First-principles data

RbSb2(PO4)(SO4)2 [#2] by HSE06 -> calculated direct gap E_g^dir 5.65 eV
NaBiSe2 [#43] by HSE06 -> calculated direct gap E_g^dir 1.47 eV
Cs5(N3)Cl4 [#123] by HSE06 -> calculated direct gap E_g^dir 5.33 eV
TaSbO4 [C2/c] by HSE06 -> calculated direct gap E_g^dir 3.54 eV; vs measured: TaSbO4 (Pna21): band gap = 3.7 eV (powder, diffuse reflectance)
tetragonal LiInO2 by HSE06 -> calculated direct gap E_g^dir 4.15 eV, crystal density 5.84 g/cm^3, energy above the lowest-energy combination of other phases -36 meV atom⁻¹
Tl4Al3Ge3O12Br [#218] by r2SCAN -> calculated direct gap E_g^dir 3.88 eV
Ca2SbO3(OH)3 [Pmn21] by HSE06 -> calculated direct gap E_g^dir 5.47 eV, calculated SOC-corrected band gap 5.43 eV
LiSrAlP2 [#156] by HSE06 -> calculated direct gap E_g^dir 1.61 eV
LiLuO2 [Pnma] by HSE06 -> calculated direct gap E_g^dir 6.12 eV
ScVN2 [#194] by HSE06 -> calculated direct gap E_g^dir 0.59 eV
NaBi(CO3)2 [#15] by HSE06 -> calculated direct gap E_g^dir 5.22 eV, calculated SOC-corrected band gap 4.32 eV, crystal density 4.48 g/cm^3, energy above the lowest-energy combination of other phases 9 meV atom⁻¹
SbClF2 [#8] by HSE06+D3 -> calculated direct gap E_g^dir 5.70 eV, crystal density 3.68 g/cm^3, energy above the lowest-energy combination of other phases 33 meV atom⁻¹
LiWO3(OH)·H2O [Pc] by HSE06 -> calculated direct gap E_g^dir 4.03 eV
Zn7Se5Br4 [#119] by HSE06 -> calculated direct gap E_g^dir 2.85 eV
MgCdTi2O6 [#146] by HSE06 -> calculated direct gap E_g^dir 5.07 eV, crystal density 4.99 g/cm^3, energy above the lowest-energy combination of other phases 11 meV atom⁻¹
Tl2FeIF4 [#38] by HSE06 -> calculated direct gap E_g^dir 1.39 eV